First-principles data

crystal  symmetry  case  functional  remark  result  experiment
CdZn<sub>2</sub>O<sub>3</sub>  Cm  Mn-for-Zn substitution (site 4 of 4), 8.33% Mn substitution  DFT-PBEsol  doubtful: the moment doesn't fit the electron count, so bands are partly filled on this k-mesh  total spin magnetic moment of the cell 4.481 μ_B; max. atomic spin moment m<sub>s</sub> 3.433 μ_B  -
TiSnS<sub>2</sub>Te<sub>2</sub>  P3m1  Ga-for-Sn substitution, 1 out of 4  optB88-vdW  doubtful: it includes the strain energy of another functional's geometry  ΔE<sub>sub</sub> -0.77 eV  -
Ca<sub>8</sub>BiSb<sub>3</sub>O<sub>2</sub>  Amm2  -  DFT-r2SCAN  -  ρ<sub>calc</sub> 4.239 g/cm³; ⟨d<sub>NN</sub>⟩ 2.697 Å; cell length a 6.657 Å; cell parameter along the b axis 6.657 Å; lattice constant c 16.39 Å; average distance between Sb and its 9 nearest neighbours 3.299 Å  -
Fe<sub>3</sub>CoNi<sub>8</sub>  P2/m  -  DFT-r2SCAN  -  N(E) within ~0.4 eV of E<sub>F</sub> 0.526 states/eV per atom; spin polarization near E<sub>F</sub> -47.02 %; max. atomic spin moment m<sub>s</sub> 3.087 μ_B  -
FePbGeTaO6  F-43m  -  DFT-r2SCAN  doubtful: it includes the strain energy of another functional's geometry  heat of formation -1.81 eV/atom  -
high-temperature tetragonal niobium oxyphosphate  -  -  DFT-PBEsol  -  cell length a 6.445 Å; lattice constant c 4.060 Å; ρ<sub>calc</sub> 4.015 g/cm³; ⟨d<sub>NN</sub>⟩ 1.603 Å; shortest nearest-neighbor distance 1.535 Å  -
ordered HfSSe<sub>0.5</sub>Te<sub>0.5</sub>  Pm  Ta-for-Hf substitution (next to 5 S and 1 Se), 1 out of 8  PBE+D3(BJ)  -  N(E) within ~0.4 eV of E<sub>F</sub> 0.444 states/eV per atom  -
zinc-blende indium antimonide  F-43m  -  DFT-PBEsol  -  atomic volume 34.3 Å³/atom  volume 34.12 Å³/atom (diffraction)
ordered Ge<sub>0.75</sub>Si<sub>0.25</sub>  P3m1  Sb-for-Ge substitution (site 6 of 9), 1 out of 27  DFT-r2SCAN  -  ΔE<sub>sub</sub> 1.01 eV  -
WSSe  P-6m2  -  rVV10  -  atomic volume 19.9 Å³/atom  -
YScNb<sub>2</sub>O<sub>8</sub>  P2  -  SevenNet-0+D3(BJ) (machine-learned potential)  -  θ<sub>D</sub>^el 392.0 K  -
KBi<sub>2</sub>  I4<sub>1</sub>/amd  Sr-for-K substitution, +3.6% biaxial strain in the (001) plane, 1/8 doping  RPBE  doubtful: it includes the strain energy of another functional's geometry  ΔE<sub>sub</sub> -0.38 eV  -